Computed values

- MgCu2-type SrAl₂: GGA-PBEsol DOS near EF (about ±0.4 eV) 0.505 states/eV per atom
- Fe₂TeO₆ (space group P4₂/mnm, no. 136), substitutional P on the O site (site 2 of 2), dopant: P, 4.17%: GGA-PBEsol DOS near EF (about ±0.4 eV) 0.520 states/eV per atom, electron spin polarization in an energy window around EF -49.73 %, net μ_spin per cell 12.18 μB, largest local magnetic moment (spin contribution) 1.701 μB
- Re₂C (space group P6₃/mmc, no. 194), substitutional Ag on the Re site, dopant: Ag, 6.25%: GGA-PBEsol DOS near EF (about ±0.4 eV) 0.363 states/eV per atom
- Ge₆SiC (space group P3m1, no. 156), substitutional In on the Ge site (site 3 of 6), sublattice concentration 1/24: GFN1-xTB (tight binding) DOS near EF (about ±0.4 eV) 0.220 states/eV per atom
- Sr₂Sc₂CAs₂ (space group P6̄m2, no. 187), substitutional Ag on the Sr site, sublattice concentration 1/8: GGA-PBE DOS near EF (about ±0.4 eV) 0.362 states/eV per atom
- Ti₂NbCN₂ (space group Immm, no. 71), substitutional P on the N site, dopant: P, 10%: GGA-PBEsol DOS near EF (about ±0.4 eV) 0.380 states/eV per atom
- TiVSi₄ (space group F222, no. 22): SCAN DOS near EF (about ±0.4 eV) 0.328 states/eV per atom
- B2 LaZn: GGA-PBE DOS near EF (about ±0.4 eV) 0.993 states/eV per atom
- TaSiC₂ (space group P6₃mc, no. 186), substitutional Al on the Si site, sublattice concentration 1/8: GGA-PBE DOS near EF (about ±0.4 eV) 0.316 states/eV per atom
- NaCuAs (space group P6₃/mmc, no. 194): GGA-PBE (remark: doubtful) DOS near EF (about ±0.4 eV) 0.559 states/eV per atom
- TiMoN (space group C2/c, no. 15): GGA-PBEsol DOS near EF (about ±0.4 eV) 0.577 states/eV per atom
- ScCoSi (space group Pnma, no. 62): r²SCAN DOS near EF (about ±0.4 eV) 0.466 states/eV per atom
- orthorhombic La₂CuO₄: r²SCAN DOS near EF (about ±0.4 eV) 0.136 states/eV per atom
- TiSnS₂Te₂ (space group P3m1, no. 156), substitutional Sb on the Sn site, sublattice concentration 1/4: PBE+D3(BJ) DOS near EF (about ±0.4 eV) 0.515 states/eV per atom
- ReO3 (space group P6322), under +1.5% of biaxial strain in the (0001) plane: r²SCAN (remark: doubtful: the average over energy may be far from the value at the Fermi level itself, and can even change the other way) DOS near EF (about ±0.4 eV) 0.255 states/eV per atom
- SrFeO2 (space group P4/mmm): GGA-PBE DOS near EF (about ±0.4 eV) 0.447 states/eV per atom, electron spin polarization in an energy window around EF -65.24 %, largest local magnetic moment (spin contribution) 2.890 μB [experiment: ordered moment = 3.6 μB (for Fe, 10 K, neutron powder diffraction)]